Calculated properties

Task: estimate the PET-OMAD-S (machine-learned potential) result for Mg3Cu2In (space group P4/mmm).
Answer: formation energy from the elements -0.08 eV/atom

Q: What does PET-OMAD-S (machine-learned potential) give for Ga3AlBSb5 (space group Imm2)?
A: The bulk modulus is 57 GPa.

Task: estimate the PET-MAD-S 1.6 (machine-learned potential) result for Tl2InH3F6 (space group C2/m).
Answer: formation energy from the elements -1.77 eV/atom

Q: What does SG4 give for MgGa2O4 (magnesium gallate) (space group Cmcm)?
A: The calculated lowest direct band-gap energy E_dir is 2.924 eV.

Q: What does HSE06 give for SrPb3S4 (space group R-3m)?
A: The calculated lowest direct band-gap energy E_dir is 1.462 eV.

Q: What does optPBE-vdW give for LuH2I (space group R-3m)?
A: The V/N is 17.3 Å3/atom.

Measurements on unstrained Ti2AlC (MAX phase) find a band gap of 0 eV (metallic, no gap).
Task: estimate the AM05 result for Ti2AlC (space group R-3m) (-1.5% biaxial strain in the (11-20) plane).
Answer: calculated band-gap energy 0.00 eV

Q: What does PET-MAD-S 1.6 (machine-learned potential) give for V2In (space group I4/mmm) (-1% biaxial strain in the (001) plane) (remark: without LO-TO splitting)?
A: The top zone-centre optical mode is 335 1/cm.

Q: What does MACE-MPA-0 (machine-learned potential) give for TiNiCuSi2 (space group I-4m2) (remark: without LO-TO splitting)?
A: The top zone-centre optical mode is 497 1/cm.

Task: estimate the LDA result for TiMoS3Te (space group P3m1).
Answer: N(E) within ~0.2 eV of E_F 0.473 states/eV per atom and maximum site-projected spin moment 0.000 Bohr magnetons

In the lab, AgSO4 (beta, monoclinic CuSO4-related, P21/c) shows a highest zone-centre phonon of 1184 cm⁻¹ (powder, Raman spectroscopy).
Task: estimate the r2SCAN result for AgSO4 (silver(II) sulfate) (space group I-4) (remark: without LO-TO splitting).
Answer: top zone-centre optical mode 1037 1/cm

Task: estimate the PBEsol result for Sr2MgTe3 (space group P-3m1).
Answer: bulk modulus 40 GPa

Task: estimate the LDA result for CsRb2MgI5 (space group Immm).
Answer: V/N 43.1 Å3/atom

In the lab, unstrained ZnGeN2 (Pna21) shows a band gap of 3.4 eV (direct).
Q: What does HSE06 give for ZnGeN2 (space group R-3m) (on the lattice of ZnSiN2)?
A: The calculated band-gap energy is 2.86 eV.

Q: What does HSE06 give for NbO (space group Pm-3m) (-0.5% uniaxial strain along [111]) (remark: without LO-TO splitting)?
A: The top zone-centre optical mode is 515 1/cm.

Q: What does BEEF-vdW give for PbGe12Si3 (space group P3m1)?
A: The formation energy from the elements is 0.10 eV/atom.